AgAsSe2 (R-3m) (under 0.5 GPa pressure) was studied in SevenNet-l3i5 (machine-learned potential), where its volume equals 21.8 Å³/atom. Experimentally, AgAsSe2 (R-3m) at ambient pressure has a volume of 22.54 Å³/atom (diffraction).
W2SiGeO8 (Pm) was studied in SevenNet-l3i5+D3(BJ) (machine-learned potential) (remark: doubtful: it relaxed to a cell whose proportions differ from the given one's by over 8%; without LO-TO splitting), where its top optical phonon equals 943 cm-1.
Within PBEsol+D3(BJ), Pb3Zn3STe5 (P3m1) is found to have a mean electron mass of 0.47 m_e.
ordered Cd0.75Hg0.25Te (Cm) ((100) biaxial strain, ε∥ = +2%, ε⊥ = 0) was studied in MACE-MPA-0 (machine-learned potential), where its energy relative to the unstrained cell equals 7.205 meV/atom and its mean in-plane stress, positive in tension equals 1.520 GPa.
Within PBEsol, Ag3Co3Sn2 (Pm) is found to have an energy of formation of 0.21 eV/atom.
Within PBE, a 2D sheet of ZrSSe (lattice parameters set to PtSSe values) is found to have an electron affinity of 5.22 eV.
Within PBE0, ordered Sc0.5Al0.5N (P4/mmm) is found to have a calculated smallest direct gap of 2.594 eV.
Within AM05, La2YLuO6 (P3m1) (-0.5% uniaxial strain along [0001]) is found to have a mean electron mass of 1.04 m_e.
Within r2SCAN, rock-salt aluminium nitride (under biaxial strain of +1% in the (111) plane) is found to have an energy relative to the unstrained cell of 3.877 meV/atom and a mean in-plane stress, positive in tension of 7.427 GPa.
cubic mercury(II) telluride (F-43m) was studied in WC, where its bulk modulus equals 42 GPa. In experiments on it, the bulk modulus is 42.3 GPa.
B2NP (P3m1) was studied in r2SCAN, where its volume equals 8.8 Å³/atom.
GaAl5As6 (Pm) was studied in PET-OMAD-S (machine-learned potential), where its volume equals 22.9 Å³/atom.
Within PET-OMat-S (machine-learned potential), MnRu3 (R-3m) (remark: not the ground state) is found to have an energy of formation of 0.39 eV/atom.
Ni2InAl (P4/mmm) was studied in MACE-MPA-0 (machine-learned potential) (remark: without LO-TO splitting), where its top optical phonon equals 260 cm-1.
Within SevenNet-0 (machine-learned potential), ordered PdGe0.5Si0.5 (Pmc21) (shear strain of +2.25% between the [001] and [010] directions) is found to have an energy relative to the unstrained cell of 0.949 meV/atom and a shear stress of 0.858 GPa.
RuVO4 (Cmmm) (lattice parameters set to RuNbO4 values) was studied in AM05, where its net moment equals 0.07 μB/atom.
Within PET-OMat-S (machine-learned potential), Mg2MoB6 (P6/mmm) is found to have an elastic constant C44 of 88.64 GPa.
Within PBEsol, La3TiO6 (P-62m) is found to have a density of states within about 0.2 eV of the Fermi level of 0.430 states/eV per atom, a spin polarisation near the Fermi level of 74.54 % and a largest spin moment on one atom of 0.452 μB.
RbYCdN2 (P222) (under biaxial strain of +2.4% in the (100) plane) was studied in PBE0@PBE, where its calculated smallest direct gap equals 1.740 eV.
WC-type niobium(III) nitride (under biaxial strain of -2.4% in the (10-10) plane) was studied in WC, where its calculated band gap equals 0.00 eV. In the lab, unstrained NbN (δ, cubic, Fm-3m) shows a band gap of 0 eV (a metal, no gap).
Within GFN1-xTB (tight binding), W (Im-3m) (+1% biaxial strain in the (001) plane) is found to have a volume of 17.2 Å³/atom. Measurements on unstrained W (Im-3m) find a volume of 15.85 Å³/atom (diffraction).
rutile magnesium difluoride (P42/mnm) (under biaxial strain of -3.6% in the (001) plane) was studied in PBEsol, where its strain normal to the (001) plane equals 2.612 %.
Within HSE06@PBE, CdZnSSe (Pmm2) ((001) biaxial strain, ε∥ = +1.6%, ε⊥ = 0) is found to have a calculated band gap of 1.67 eV. In experiments on Cd0.5Zn0.5S0.5Se0.5 (wurtzite, P63mc), the band gap is 2.45 eV (film, 300 K, optical transmission).
Within PBEsol, Heusler FeCo2Ge (Fm-3m) is found to have a density of 9.080 g/cm³, a mean distance to the nearest neighbour of 2.446 Å, a lattice constant a of 5.648 Å and a mean distance from the Fe site to its 8 nearest neighbours of 2.446 Å. Experiment gives it a = 5.743 Å.